hybrid DFT (HSE06) predicts that a (11-20) slab of rhombohedral MgZnO₂ (R-3m, #166) (6.1 Å thick) has a calculated minimum direct band gap of 2.511 eV. When MgZnO2 (alloy, P63mc) is measured, the band gap is 4.5 eV (film). DFT (PBEsol) gives a (110) slab of Pt (4.2 Å thick) a work function Φ of 5.44 eV. As measured, it has a work function of 5.4 eV ((110) face). PBE+D3 predicts that AuAlSe2 (Pmn21) has a calculated minimum direct band gap of 0.402 eV. rev-vdW-DF2 gives In substituting for Si in fluorite-type CoSi2 (Fm-3m) (1 in 16) (remark: doubtful: it includes the strain energy of another functional's geometry) a substitution energy E_sub of 1.90 eV. PBEsol+U predicts that cubic perovskite CsMgF₃ has an atomic volume of 14.5 A^3/atom. DFT (r2SCAN) predicts that a nanosheet of hexagonal WSeTe (P6₃mc, #186) (number of layers: 2) (remark: doubtful) has an ionisation energy of 4.06 eV. DFT (r2SCAN) gives the (11-20) surface of InScO3 (P3m1) (6.7 Å film) a mean nearest-neighbour distance of 2.049 angstrom, a distance between the top and bottom atomic planes of the slab of 5.478 angstrom and a shortest interatomic distance of 1.959 angstrom. EAM (force field) predicts that TaW6 (C2/m) has an atomic volume of 16.1 A^3/atom. DFT-LDA predicts that a V_F⁰ center (next to 1 Sn) in trigonal Tl₄GeSnF₁₂ (P-3m1, #164) (36-atom cell, chemical potentials of the pure elements) has a formation enthalpy of 4.61 eV. PBEsol+D3(BJ)-ATM gives a (110) slab of tetragonal AgInSe₂ (12.9 Å thick) an electron affinity (EA) of 4.74 eV. DFT (PBE) predicts that a (11-20) slab of trigonal Al₂BAs₃ (P3m1, #156) (5.7 Å thick) has an ionisation energy of 4.53 eV. DFT (r2SCAN) predicts that monoclinic AlIn₃P₂AsSb (Pm, #6) has a mean In–neighbor distance (4 nearest neighbors) of 2.640 angstrom and a mean Al–neighbor distance (4 nearest neighbors) of 2.512 angstrom.